First-principles data

[PBE] spinel cadmium selenochromite (Fd-3m, #227): heat of formation = -0.56 eV atom⁻¹
[optB88-vdW] alpha-tin(II) selenide: heat of formation = -0.48 eV atom⁻¹ [observed: formation enthalpy -21.5 kcal/mol (298 K)]
[HSE06] calcite-type ferrous carbonate: heat of formation = -1.56 eV atom⁻¹ [observed: formation enthalpy -740.6 kJ/mol (298 K)]
[SCAN] orthorhombic palladium diselenide: heat of formation = -0.32 eV atom⁻¹
[RPBE] cubic Laves phase Zn2Zr: heat of formation = -0.29 eV atom⁻¹ [observed: formation enthalpy -148 kJ/mol, or -0.512 eV/atom (298 K)]
[vdW-DF-cx] Cs2HgSn3S8 (P212121): heat of formation = -0.65 eV atom⁻¹
[MS2] RhSn2 (I4/mcm, #140): heat of formation = -0.44 eV atom⁻¹
[PBEsol] O8Te3Zr (Ia-3, #206): heat of formation = -1.68 eV atom⁻¹
[PBEsol] HfPtSn (F-43m): heat of formation = -1.00 eV atom⁻¹
[r²SCAN+rVV10, corrected for spin-orbit coupling] AlI3 (aluminum triiodide) (P21/c, #14): heat of formation = -0.72 eV atom⁻¹ [observed: formation enthalpy -75 kcal/mol (298 K)]
[PBE] CuCrO2 (R-3m): heat of formation = -1.42 eV atom⁻¹ [observed: formation enthalpy -670.8 kJ/mol (delafossite 3R, powder, 298 K, third-law analysis of literature emf data with measured heat capacity)]
[PBE] CaI2 (calcium diiodide) (P-3m1, #164): heat of formation = -1.65 eV atom⁻¹ [observed: formation enthalpy -533.5 kJ/mol (single crystal, 298 K)]